First-principles data

| compound | space group | case | observed | method | remark | result |
|---|---|---|---|---|---|---|
| monoclinic AsS | C2/m | - | AsS (P21/c): bulk modulus = 8.1 GPa (energy-dispersive X-ray diffraction) | r2SCAN+D3(BJ) | doubtful: it relaxed to a cell whose proportions differ from the given one's by over 8% | bulk modulus 22 GPa |
| monoclinic Al₉Ag₅Cu | C2 | - | - | EAM (force field) | doubtful: it relaxed to a cell whose proportions differ from the given one's by over 8% | average volume per atom 16.4 Å³ per atom |
| tetragonal ordered Ba₀.₅Sr₁.₅Zn | P4mm | Zr replacing Sr (ZrSr) (13-fold site), 1-in-12 replacement | - | DFT (r2SCAN) | - | substitution energy E_sub 1.21 eV |
| monoclinic Ta₂ScYO₈ | C2 | P replacing O (PO) (site 4 of 4), 1-in-16 replacement | - | hybrid DFT (HSE06) | doubtful | calculated largest energy gap near the Fermi level 1.537 eV |
| tetragonal In₄YLa₃ | P4/mmm | Zn replacing In (ZnIn) (8-fold site), 1-in-16 replacement | - | DFT (r2SCAN) | - | substitution energy E_sub 0.63 eV |
| orthorhombic In₅Sr | Cmmm | - | - | HISS | - | calculated band gap 0.00 eV |
| tetragonal PtSnO₄ | I4₁md | Fe replacing Pt (FePt), x_Fe = 12.5% | - | MS-B86bl | - | net magnetic moment of the simulation cell (spin only) 1.938 μ_B; largest atomic spin magnetic moment 1.338 μ_B |
| orthorhombic Ru₂Nb₂CN | Imma | - | - | GAM | - | formation enthalpy -0.09 eV atom⁻¹ |
| ScAuIn | - | (11-20) film, about 9 Å thick, with Ga for the outermost In | - | DFT (PBEsol) | - | D(E) averaged from about 0.2 eV below to about 0.2 eV above E_F 1.011 states/eV per atom |
| rhombohedral YNaSSe | R3m | P replacing Se (PSe), 1-in-7 replacement | - | DFT (r2SCAN) | doubtful | largest atomic spin magnetic moment 0.470 μ_B |
| tetragonal NiSr₂O₃Cl | P4/nmm | - | - | DFT-LDA | - | net magnetic moment μ 0.12 Bohr magnetons per atom |
| triclinic Ga₃AlPAs₂Sb | P1 | - | - | SCAN | doubtful: it includes the strain energy of another functional's geometry | ΔE_mix vs. I4̄ Ga₄PAs₂Sb and I4̄ Al₄PAs₂Sb 2.974 meV atom⁻¹ |
| hexagonal CoRh₃ | P6₃/mmc | neutral Rh-on-Co antisite defect (RhCo), supercell of 24 atoms, under cobalt-rich conditions | - | hybrid DFT (HSE06) | doubtful: it includes the strain energy of another functional's geometry | formation energy E_f -0.11 eV |
| Pb3Sn2Se2Te3 | C2/m | (100) surface, 12.8 Å film | - | DFT (r2SCAN) | - | E_vac − E_VBM 4.37 eV |
| orthorhombic CdSrBaAs₂ | Cmc2₁ | (100) surface, 9.0 Å thick film | - | MS-PBEl | - | E_vac − E_VBM 3.52 eV |
| monoclinic GaLa₃Si | P2₁/m | (010) surface, 9.7 Å thick film | - | MS1 | - | work function 3.06 eV |
| CuF3 | - | O substituting for F in a sheet, 1 in 24 | - | r2SCAN+D4 | doubtful | E_vac − E_VBM 10.04 eV |
| TiMnRh2 | P4/mmm | (110) surface, 6.5 Å film | - | PBEsol+SOC | - | D(E) averaged from about 0.2 eV below to about 0.2 eV above E_F 0.777 states/eV per atom; largest atomic spin magnetic moment 3.820 μ_B; largest absolute orbital contribution to an atom's magnetic moment 0.032 μ_B |
| monoclinic Ni₂PdCoFe₂ | C2/m | (100) surface, 7.5 Å thick film | - | DFT (PBEsol) | - | mean nearest-neighbour distance 2.387 Å; film thickness measured between the outermost atomic centers 6.005 Å; separation of the closest pair of atoms 2.329 Å |
| triclinic Al₁₅Ga₆Si₂P₁₉ | P1 | long dopant–dopant distance | - | DFT (PBEsol) | doubtful | net magnetic moment of the simulation cell (spin only) 0.500 μ_B; largest atomic spin magnetic moment 0.059 μ_B |
| TiCoAl | P63/mmc | Zn substituting for Al (site 1 of 2), 1 in 12 | - | HISS | doubtful: the average over energy may be far from the value at the Fermi level itself, and can even change the other way | D(E) averaged from about 0.4 eV below to about 0.4 eV above E_F 0.183 states/eV per atom |
| Ga₆Te₄SeS | - | two-dimensional (2D) nanosheet | - | HISS | doubtful | E_vac − E_VBM 6.07 eV |
| monoclinic Zn₆TeSe₅ | C2 | - | - | DFT (r2SCAN) | - | formation enthalpy -0.61 eV atom⁻¹ |
| YbH2O2Cl | P21/m | Hf substituting for Yb, 25% Hf | - | DFT-LDA | - | D(E) averaged from about 0.4 eV below to about 0.4 eV above E_F 0.165 states/eV per atom |
| triclinic Cu₅Pt₄Ge | P1̄ | - | - | PET-OMat-S (machine-learned potential) | - | average volume per atom 13.7 Å³ per atom |
| triclinic Ga₃PtY₄ | P1 | neutral Ga-on-Y antisite defect (GaY) (next to 3 Ga and 4 Pt), cell size N_atoms = 32 | - | hybrid DFT (HSE06) | - | D(E) averaged from about 0.4 eV below to about 0.4 eV above E_F 0.534 states/eV per atom |
| rhombohedral CrAuTe₂ | R3̄m | (112̄0) surface, 9.9 Å thick film | - | DFT (r2SCAN) | - | surface energy per unit area 0.46 J/m^2 |
| tetragonal Al₂PtCo₂IrTi₂ | P4̄m2 | - | - | N12 | - | net magnetic moment μ 0.31 Bohr magnetons per atom |
| orthorhombic BaTeSe | Imm2 | (010) surface, 11.0 Å thick film | - | DFT (r2SCAN) | - | work function 3.90 eV |
| MnS2O6F2 | P-3 | sheet, 1 layer | - | r2SCAN+rVV10 | - | net magnetic moment μ 0.45 Bohr magnetons per atom |
| NbRb₂O₃F | - | (100) surface slab, roughly 10 Å in thickness, outermost Rb sites occupied by K | - | DFT (PBEsol) | - | electron affinity χ 3.37 eV |
| triclinic Al₄W | P1 | Pb replacing W (PbW) (11-fold site), 1-in-6 replacement | - | DFT (PBEsol) | - | substitution energy E_sub 3.05 eV |